Crystal  Symmetry  Case  Theory  Remark  Result  measured
MoZrN2  P4/mmm  -  PBEsol  -  frequency of the lowest Γ-point optical mode (negative values denote imaginary frequencies) -120.3 cm-1  -
muriate of potash  -  -  MACE-MPA-0 (machine-learned potential)  without LO-TO splitting  highest optical phonon frequency at Γ 125 cm-1  highest zone-centre phonon = 145.4 cm⁻¹
YScN2  I41/amd  -  PBEsol  -  E_f -1.9 eV/atom  -
Al3PAsSb  P3m1  -  PBE  -  calculated band gap 0.6 eV  -
diamond (carbon)  -  shear strain of +1.8% between the [110] and [001] directions  GW (G0W0 from PBE)  -  calculated lowest direct bandgap 7.067 eV  unstrained C (diamond, Fd-3m): smallest direct gap = 7.3 eV (298 K)
ordered Sn0.25Si0.75  Fmm2  ε_biax = -0.75% in the (010) plane  PBEsol  -  a-axis length 3.991 Å; length of lattice vector b 9.679 Å; unit-cell edge length c 10.08 Å; D_calc 3.461 g/cm3; average nearest-neighbor distance 2.410 Å; d_min(Sn–first shell) 2.537 Å  -
AgGaSeTe  Cm  -0.8% uniaxial strain along [001]  r2SCAN  -  a-axis length 11.82 Å; length of lattice vector b 3.958 Å; unit-cell edge length c 4.177 Å; D_calc 6.831 g/cm3; average nearest-neighbor distance 2.627 Å; d_min(Te–first shell) 2.779 Å  -
Mn8CoNiO10  P1  -  PBE+U  -  maximum site-projected spin moment 4.570 μ_B  -
lanthanum orthotantalate  P-4m2  with the lattice vectors of YTaO4  LDA  -  calculated lowest direct bandgap 1.693 eV  -
iridium  -  ε_biax = +1.5% in the (111) plane  GFN1-xTB (tight binding)  -  strain-induced change in total energy 8.462 meV per atom; half-trace of the in-plane stress tensor (compression negative) 5.316 GPa  -
Zr3MoSi4  Pm  -  PBE  -  E_f -0.7 eV/atom  -
NiSb2Te4  -  sheet, +3% biaxial strain in its plane  PBEsol  -  calculated band gap 0.0 eV  -
rhombohedral Bi2Se3  R-3m  -  PET-OMat-S+D3(BJ) (machine-learned potential)  -  frequency of the lowest Γ-point optical mode (negative values denote imaginary frequencies) 41.37 cm-1  -
ordered In0.5Al0.5Sb  R3m  shear strain of +2.25% between the [11-20] and [0001] directions  PBE+D3  -  strain-induced change in total energy 1.131 meV per atom; σ_shear 0.492 GPa  -
Al2ZrO5  Cmcm  +2% biaxial strain in the (001) plane  PBEsol  -  average volume per atom 11 Å³ per atom  -
CoMo3  Immm  -  PBEsol  not the ground state  magnetic moment per atom 0.3 Bohr magnetons per atom  -
indium zinc sulfide  P63mc  -  r2SCAN+rVV10  -  frequency of the lowest Γ-point optical mode (negative values denote imaginary frequencies) 19.40 cm-1  -
NiAgSn8  C222  -  SevenNet-l3i5 (machine-learned potential)  -  frequency of the lowest Γ-point optical mode (negative values denote imaginary frequencies) 25.38 cm-1  -
ordered Mg0.75Cd0.25Te  P-43m  shear strain of +2.25% between the [001] and [110] directions  HSE06@PBE  -  calculated lowest direct bandgap 2.436 eV  Mg0.75Cd0.25Te (alloy, F-43m): band gap = 2.8 eV (film)
TaSiC2  Pm  -  LDA  -  E_f 0.1 eV/atom  -
TaNbVN3  P3m1  +1.5% [0001] uniaxial strain  PET-OMat-S (machine-learned potential)  -  average volume per atom 10 Å³ per atom  -
ErSmTa2Co22  Cm  -  PBE  -  E_f -0.1 eV/atom  -
Mg3CTe  Pm-3m  ε_biax = +1.6% in the (001) plane  GW (G0W0 from PBE)  -  calculated band gap 1.1 eV  -
B20 cobalt monogermanide  P213  -  rev-vdW-DF2  without LO-TO splitting  highest optical phonon frequency at Γ 289 cm-1  -
TaWMo2N4  P3m1  +0.5% uniaxial strain along [0001]  PBEsol  -  density of states within about 0.4 eV of the Fermi energy 0.412 states/eV per atom; strain-induced change in total energy 0.555 meV per atom; longitudinal stress in uniaxial tension (+) or compression (−) 3.689 GPa  -
lanthanum yttriate  P-3m1  (0001) in-plane biaxial strain of +3.6%, no out-of-plane cell relaxation  LDA  without LO-TO splitting  highest optical phonon frequency at Γ 537 cm-1  -
cubic Hf3N4  I-43d  +2% biaxial strain in the (111) plane, other dimensions held  PBE  doubtful  strain-induced change in total energy 11.48 meV per atom  -
calcite-type GaBO3  R-3c  -  LDA  without LO-TO splitting  highest optical phonon frequency at Γ 1255 cm-1  -
InBN2  P3m1  -  PBE0@PBE  -  calculated band gap 2.5 eV  -
Sn2InNbO6  Amm2  -  PBE  -  E_f -1.8 eV/atom  -
NaReO4  I41/a  -  SevenNet-l3i5 (machine-learned potential)  -  E_f -1.8 eV/atom  formation enthalpy = -249.4 kcal/mol, or -1.803 eV/atom (298 K)
TaWMo2Se8  Pmm2  -  PBE+D3(BJ)  doubtful  density of states within about 0.4 eV of the Fermi energy 0.272 states/eV per atom  -